Calculated properties

PET-MAD-S 1.6 (machine-learned potential) gives Ta₄Rh₄Ga₂BiSb [I4̄] (remark: without LO-TO splitting) a highest phonon wavenumber at q = 0 (without LO–TO splitting) of 247 1/cm.
PET-MAD-S 1.6+D3(BJ) (machine-learned potential) predicts that Zr₂PbGeS₆Se₂ [Cm] (+1% biaxial strain in the (100) plane) (remark: without LO-TO splitting) has a highest phonon wavenumber at q = 0 (without LO–TO splitting) of 526 1/cm.
PBEsol gives AuCdGaTe3 [Cm] (remark: without LO-TO splitting) a highest phonon wavenumber at q = 0 (without LO–TO splitting) of 209 1/cm.
PET-MAD-S 1.6 (machine-learned potential) predicts that RhGaS [Pmn2₁] (+1% uniaxial strain along [010]) (remark: without LO-TO splitting) has a highest phonon wavenumber at q = 0 (without LO–TO splitting) of 389 1/cm.
PET-MAD-S 1.6 (machine-learned potential) predicts that Au2HPS4 [P1] (remark: without LO-TO splitting) has a highest phonon wavenumber at q = 0 (without LO–TO splitting) of 2599 1/cm.
PBEsol predicts that KSrRhF₆ [P312] (+1.5% biaxial strain in the (11-20) plane) (remark: without LO-TO splitting) has a highest phonon wavenumber at q = 0 (without LO–TO splitting) of 518 1/cm.
r2SCAN gives Cu₃In₂ScO₆ [C2/m] (remark: without LO-TO splitting) a highest phonon wavenumber at q = 0 (without LO–TO splitting) of 678 1/cm.
HSE06 gives TaW₂ [Cmcm] (remark: without LO-TO splitting) a highest phonon wavenumber at q = 0 (without LO–TO splitting) of 216 1/cm.
PET-OMAD-S (machine-learned potential) gives Hg₃CdS₂Se₂ [Cmm2] (remark: without LO-TO splitting) a highest phonon wavenumber at q = 0 (without LO–TO splitting) of 258 1/cm.
r2SCAN gives Cu₂As [Fm3̄m] (remark: without LO-TO splitting) a highest phonon wavenumber at q = 0 (without LO–TO splitting) of 202 1/cm.
HSE06 gives Hf₂N₂Se [P6₃/mmc] (-0.75% biaxial strain in the (0001) plane) (remark: without LO-TO splitting) a highest phonon wavenumber at q = 0 (without LO–TO splitting) of 652 1/cm.
PBEsol predicts that NbOsAs [F4̄3m] (remark: without LO-TO splitting) has a highest phonon wavenumber at q = 0 (without LO–TO splitting) of 218 1/cm.
r2SCAN gives sinoite (disilicon dinitride oxide) (+1.5% biaxial strain in the (001) plane) (remark: without LO-TO splitting) a highest phonon wavenumber at q = 0 (without LO–TO splitting) of 1057 1/cm.
PBEsol gives Rb2MoOBr5 [I4mm] (remark: without LO-TO splitting) a highest phonon wavenumber at q = 0 (without LO–TO splitting) of 958 1/cm.
rVV10 gives NbSnS₂Se₂ [P3̄m1] (-2.4% biaxial strain in the (0001) plane) (remark: without LO-TO splitting) a highest phonon wavenumber at q = 0 (without LO–TO splitting) of 352 1/cm.
PBEsol predicts that HfZrCSe [P6₃mc] (remark: without LO-TO splitting) has a highest phonon wavenumber at q = 0 (without LO–TO splitting) of 581 1/cm.
MACE-MPA-0 (machine-learned potential) gives Fe₇Ga [I4/mmm] (-1.5% biaxial strain in the (110) plane) (remark: without LO-TO splitting) a highest phonon wavenumber at q = 0 (without LO–TO splitting) of 259 1/cm.
SevenNet-0 (machine-learned potential) gives AgZnVO4 [I-4] (remark: without LO-TO splitting) a highest phonon wavenumber at q = 0 (without LO–TO splitting) of 800 1/cm.
SevenNet-l3i5 (machine-learned potential) predicts that BaMg₂S₃ [Immm] (remark: without LO-TO splitting) has a highest phonon wavenumber at q = 0 (without LO–TO splitting) of 308 1/cm.
HSE06 predicts that KRbLi₂ZrTe₄ [P2] (remark: without LO-TO splitting) has a highest phonon wavenumber at q = 0 (without LO–TO splitting) of 362 1/cm.
PBEsol gives Li3Sn [Fm-3m] (at 3 GPa) (remark: without LO-TO splitting) a highest phonon wavenumber at q = 0 (without LO–TO splitting) of 399 1/cm.
r2SCAN predicts that NaLi2Zr3Rh3Sn3 [Imm2] (remark: without LO-TO splitting) has a highest phonon wavenumber at q = 0 (without LO–TO splitting) of 391 1/cm.
HSE06 gives Si₅Sn [P3m1] (remark: without LO-TO splitting) a highest phonon wavenumber at q = 0 (without LO–TO splitting) of 502 1/cm.
r2SCAN gives In₂SnPb [I4̄m2] (-1% uniaxial strain along [010]) (remark: without LO-TO splitting) a highest phonon wavenumber at q = 0 (without LO–TO splitting) of 97 1/cm.
PET-OMat-S+D3(BJ) (machine-learned potential) gives CaMgAsI [R-3m] (on the lattice of CaMgSbI) (remark: without LO-TO splitting) a highest phonon wavenumber at q = 0 (without LO–TO splitting) of 286 1/cm.
r2SCAN gives Tl2CdZnF6 [P4/mmm] (+2.4% biaxial strain in the (001) plane, other dimensions held) (remark: without LO-TO splitting) a highest phonon wavenumber at q = 0 (without LO–TO splitting) of 454 1/cm.
MACE-MPA-0+D3(BJ) (machine-learned potential) predicts that CuAlS₂ (copper aluminum disulfide) [Pm] (at 0.5 GPa) (remark: without LO-TO splitting) has a highest phonon wavenumber at q = 0 (without LO–TO splitting) of 420 1/cm. Experiment gives CuAlS2 (I-42d) at ambient pressure a highest zone-centre phonon of 446 cm⁻¹ (single crystal, 300 K, Raman scattering).
r2SCAN gives Mg₂SO [Cmmm] (+3.6% shear strain between [010] and [100]) (remark: without LO-TO splitting) a highest phonon wavenumber at q = 0 (without LO–TO splitting) of 549 1/cm.
r2SCAN predicts that Y₂CuZnAs₂O₂ [P4̄m2] (+2.4% biaxial strain in the (110) plane) (remark: without LO-TO splitting) has a highest phonon wavenumber at q = 0 (without LO–TO splitting) of 547 1/cm.
LDA predicts that SnBr₂I₂ [C2/c] (remark: without LO-TO splitting) has a highest phonon wavenumber at q = 0 (without LO–TO splitting) of 248 1/cm.
PBEsol gives Ti₂CuAg₃ [P6̄m2] (-1.5% biaxial strain in the (11-20) plane) (remark: without LO-TO splitting) a highest phonon wavenumber at q = 0 (without LO–TO splitting) of 249 1/cm.
HSE06 predicts that CdSnZn₂Te₄ [I4̄] (remark: without LO-TO splitting) has a highest phonon wavenumber at q = 0 (without LO–TO splitting) of 168 1/cm.